First-principles data

r2SCAN predicts that LiHg₂GaTe₄ (I4̄) has a volume of 32.5 Å³ per atom.
r2SCAN gives YFeIrSi₂ (I4̄m2) ((001) in-plane biaxial strain of -2%) a strain normal to the (001) plane of 1.577 %.
rVV10 gives NbVSe₄ (Pm) a net moment of 0.30 μB per atom.
r2SCAN predicts that HfZrMoN2 (Cm) has a volume of 13.1 Å³ per atom.
vdW-DF predicts that CuSn₃O₄ (P4mm) ((001) in-plane biaxial strain of -1%) has a density of states within about 0.4 eV of the Fermi level of 0.201 states/eV per atom.
MACE-MPA-0 (machine-learned potential) predicts that AuGaGeSe₄ (I4̄) has a bulk modulus of 33 GPa.
PBEsol predicts that KHSeO₃ (P1̄) has an energy of formation of -1.29 eV per atom. Measurements on KHSeO3 (phase not stated) find a formation enthalpy of -773.49 kJ/mol (polycrystal, 298.15 K, solution calorimetry).
PBEsol gives Sc₃Mn₂Pd (P4/mmm) an energy of formation of -0.23 eV per atom.
r2SCAN gives TaPd₆Al (P4/mmm) (uniaxially strained by +2% along [001], zero transverse strain) a density of states within about 0.2 eV of the Fermi level of 0.137 states/eV per atom, an energy relative to the unstrained cell of 5.230 meV/atom and a uniaxial stress, positive in tension of 5.515 GPa.
LDA (VWN) gives CsSrH₃ (Pm3̄m) a calculated smallest direct gap of 2.395 eV.
r2SCAN gives Ti₃Sn₂N₅ (C2/m) a shortest distance from Sn to its first shell of neighbours of 2.110 Å and a longest distance from Sn to its first shell of neighbours of 2.318 Å.
CAM-B3LYP gives CuGaO2 (Pna21) an onset of strong absorption (10 per μm) of 4.588 eV, a reflectance at 589 nm of 9.692 %, a refractive index at 589 nm of 1.904, an extinction coefficient at 589 nm of 0.000, a refractive index at 193 nm of 2.051 and an extinction coefficient at 193 nm of 0.473.
r2SCAN gives ordered Cd₀.₂₅Zn₀.₇₅S₀.₇₅Te₀.₂₅ (R3m) a volume of 22.9 Å³ per atom.
PET-OMat-S (machine-learned potential) gives antiperovskite Y3TlC (Pm-3m) an energy of formation of -0.54 eV per atom.
PBEsol gives Fe₆GaTl (P4/mmm) a net moment of 1.75 μB per atom.
SevenNet-0+D3(BJ) (machine-learned potential) gives C₂H₈FN₄O₄P (Cc) (ε_[001] = -1.5%, uniaxial) a volume of 9.2 Å³ per atom. In experiments on unstrained C2H8FN4O4P (Cc), the volume is 9.40 Å³/atom (120 K, diffraction).
HSE06+D3 gives CH₄N₂O (Pnma) a volume of 8.2 Å³ per atom.
r2SCAN gives ordered GaP₀.₅As₀.₅ (P4/mmm) (in the In₂PAs lattice) a mean Fermi velocity of 6.620 10⁵ m/s.
rVV10 gives C₁₀H₆Se₂ (P1̄) (at 0.5 GPa) a mean electron mass of 1.26 electron masses.
MACE-MPA-0 (machine-learned potential) predicts that MnV₂B₄ (Immm) (remark: without LO-TO splitting) has a top optical phonon of 784 cm⁻¹.
SevenNet-l3i5 (machine-learned potential) gives CsAcSe₂ (P6₃/mmc) (remark: without LO-TO splitting) a top optical phonon of 120 cm⁻¹.
PET-OMat-S (machine-learned potential) predicts that Pb₄HgS₃Se₂ (I4mm) has a volume of 27.3 Å³ per atom.
r²SCAN+rVV10 gives CuCoSnS₄ (Imma) a volume of 17.6 Å³ per atom.
HSE06 predicts that Hg₃Ga₂O₆ (R3̄c) has a density of 6.592 g/cm³, a mean distance to the nearest neighbour of 1.836 Å, a lattice constant a of 9.844 Å, a lattice constant c of 15.08 Å and a mean distance from the Hg site to its 10 nearest neighbours of 3.040 Å.
r²SCAN-L gives V₅OsSi₂ (P4̄m2) (remark: doubtful: it includes the strain energy of another functional's geometry) an energy of formation of -0.54 eV per atom.
HSE06 gives MgCu2WN4 (I-42m) a density of states within about 0.2 eV of the Fermi level of 0.395 states/eV per atom.
r2SCAN predicts that MoP2 (C2/m) (+2.4% uniaxial strain along [001]) has a volume of 14.8 Å³ per atom.
r2SCAN gives ordered Ga₀.₂₅Al₀.₇₅P₀.₅Sb₀.₅ (Amm2) (ε_[001] = -3%, uniaxial) a volume of 24.3 Å³ per atom.
LDA+U gives perovskite TlMnF₃ (uniaxially strained by +2% along [001], zero transverse strain) a calculated band gap of 3.07 eV.
optB88-vdW gives U₂Zr (P6/mmm) a density of states within about 0.2 eV of the Fermi level of 2.173 states/eV per atom and a mean Fermi velocity of 1.871 10⁵ m/s.
LDA gives LaAuSeSO₈ (P3m1) a calculated band gap of 1.37 eV.
SevenNet-l3i5 (machine-learned potential) predicts that Ba₂HgBi₂ (Ibam) has an energy of formation of -0.73 eV per atom.